Simulation summary

Within G0W0 from r2SCAN, YAP (yttrium orthoaluminate) (start: r²SCAN) is found to have a least direct gap by G0W0 from r2SCAN of 8.46 eV and an excess of the least direct gap over the band gap by G0W0 from r2SCAN of 0.02 eV.
Within r2SCAN+rVV10, the (130) surface of Hg2InBr [Cmcm] is found to have a surface energy of 0.3 J/m².
FeCo4 [I4/m] was studied in r²SCAN, where its volume equals 11 Å³ per atom.
Within r2SCAN+rVV10, FeNbS3 [P21/m] is found to have a net moment of 0.0 μB per atom.
Within HSEsol, Cs7BaPd4I24 [Fmm2] is found to have a density of 5.26 g/cm³ and an energy above competing phases of 29 meV/atom.
Experimentally, CaTiO3 (Pnma) has a formation enthalpy of -1661 kJ/mol (298 K, Kubaschewski's thermochemical tables). Within r²SCAN, tetragonal calcium titanate perovskite is found to have an energy of formation of -3.4 eV per atom.
Experiment gives CrB2 (P6/mmm) a bulk modulus of 240.2 GPa (single crystal, 300 K, rectangular parallelepiped resonance). AlB2-type CrB2 [P6/mmm] was studied in r²SCAN, where its bulk modulus equals 227 GPa.
a (301)-oriented PuPd8 surface [I4/mmm] was studied in r²SCAN, where its work function equals 4.6 eV.
Within r²SCAN, a (10-11)-oriented CaNi2F6 surface [P-31m] is found to have a surface energy of 0.7 J/m².
a (001)-oriented ZrMoN surface [P4/nmm] was studied in RPA, on RPBE's structures, where its adsorption energy of CO in the RPA equals -0.50 eV.
a (310)-oriented Ti4MoN4 surface [I4/m] was studied in r²SCAN, where its surface energy equals 1.8 J/m².
Within r²SCAN, Ag8Al7IrO16 [P-3m1] is found to have an energy of formation of -2.0 eV per atom.
YSbSe3 [Pnma] was studied in HSE06, where its calculated band gap equals 1.4 eV.
a (301)-oriented La9In4 surface [I4/m] was studied in r²SCAN, where its surface energy equals 0.8 J/m².
Within r²SCAN, MgIr2 [P63/mmc] is found to have a spin polarisation of the current, negative for the minority spin of 0.00 %, a lowest plasma frequency of any direction of 4.14 eV, a highest plasma frequency of any direction of 4.63 eV, a resistivity times mean free path of 11.1 10⁻¹⁶ Ω m², a resistivity times mean free path, along the best axis of 10.9 10⁻¹⁶ Ω m² and a resistivity times mean free path, along the worst axis of 11.5 10⁻¹⁶ Ω m².
Zn2MnTa2O8 [C2/c] was studied in HSE06, where its calculated least direct gap equals 4.32 eV, its density equals 7.44 g/cm³ and its energy above competing phases equals 9 meV/atom.